First-principles data

| Compound | Space group | System | Method | Remark | Calculated smallest direct gap [eV] | observed |
|---|---|---|---|---|---|---|
| diamond cubic Si | Fd-3m | at 8 GPa | PBE0@PBE | - | 3.948 | Si (Fd-3m) at ambient pressure: smallest direct gap 3.4 eV (298 K, at Γ) |
| ordered Sn0.5Ge0.5O2 | I41/a, tetragonal | - | LDA | - | 1.550 | - |
| tin tetrabromide | I4/mmm, tetragonal | - | HSE06@PBE | - | 1.483 | - |
| HfSiC2 | P3m1, trigonal | - | PBEsol | - | 1.339 | - |
| α-calcium fluoride | - | +1.5% uniaxial strain along [001], other dimensions held | GW (G₀W₀@PBE) | - | 10.87 | unstrained CaF2 (fluorite, Fm-3m): smallest direct gap 11.7 eV (single crystal, Γ15-Γ1 interband transition, above exciton peak, reflection spectra) |
| BaSe | Fm-3m | on the lattice of BaS | PBE0@PBE | - | 3.366 | unstrained BaSe (NaCl type, Fm-3m): smallest direct gap 3.66 eV (single crystal, 2 K, direct gap at X point) |
| β-AgI | P63mc | - | PBE0 | - | 3.207 | band gap 2.8 eV |
| rock salt lead selenide | - | -1.5% biaxial strain in the (111) plane, other dimensions held | PBE0 | - | 1.222 | unstrained PbSe (rocksalt, Fm-3m): smallest direct gap 0.29 eV (300 K) |
| Al2AsSb | P-4m2 | -2% biaxial strain in the (001) plane | HSE03 | - | 1.239 | - |
| GaSrSiH | P3m1, trigonal | +2% biaxial strain in the (0001) plane | PBEsol | doubtful | 0.707 | - |
| Pb2STe | R-3m | - | r2SCAN | - | 0.910 | - |
| AlBNP | P3m1, trigonal | -1.5% uniaxial strain along [1-100] | PBE | - | 1.226 | - |
| zinc blende boron phosphide | - | at 8 GPa | GW (G₀W₀@PBE) | - | 4.338 | BP (F-43m): smallest direct gap 4.25 eV (film, photo- and electroreflectance) |
| smithsonite (zinc carbonate) | - | - | PBE+D3(BJ) | - | 4.627 | - |
| KI | Fm-3m | at 4 GPa | HSE06@PBE | - | 5.489 | KI (rocksalt, Fm-3m) at ambient pressure: band gap 6.0 eV |
| cubic BAs | F-43m | -1.2% biaxial strain in the (001) plane | PBEsol | - | 3.183 | unstrained BAs (F-43m): smallest direct gap 4.12 eV (298 K, ellipsometry) |
| AlH3 | R-3c | at 4.5 GPa | LDA | - | 2.928 | AlH3 (R-3c) at ambient pressure: optical gap 3.72 eV (powder, UV-vis diffuse reflectance absorption edge) |
| ordered Ge0.5Si0.5C | P-6m2, hexagonal | - | HSE06 | - | 2.310 | - |
| rock-salt MgSe | Fm-3m | - | LAK | - | 3.899 | MgSe (zinc blende, F-43m): band gap 4.05 eV (300 K) |
| rutile GeO2 | P42/mnm | - | PBEsol | - | 1.584 | band gap 4.68 eV (rutile) |
| rock salt strontium sulfide | - | -0.75% biaxial strain in the (001) plane | PBE+D3(BJ) | - | 2.908 | unstrained SrS (NaCl type, Fm-3m): smallest direct gap 4.83 eV (single crystal, 2 K, direct gap at X point) |
| zinc silicon nitride | R-3m, rhombohedral | +2% biaxial strain in the (11-20) plane | HSE06@PBE | - | 3.970 | - |
| ordered Ga0.25Al0.75As | P3m1, trigonal | - | GW (G₀W₀@PBEsol) | - | 1.875 | Ga0.25Al0.75As (alloy, F-43m): smallest direct gap 2.42 eV (300 K, Schottky barrier photoresponse) |
| lithium cyanamide | I4/mmm, tetragonal | - | r2SCAN | - | 4.078 | - |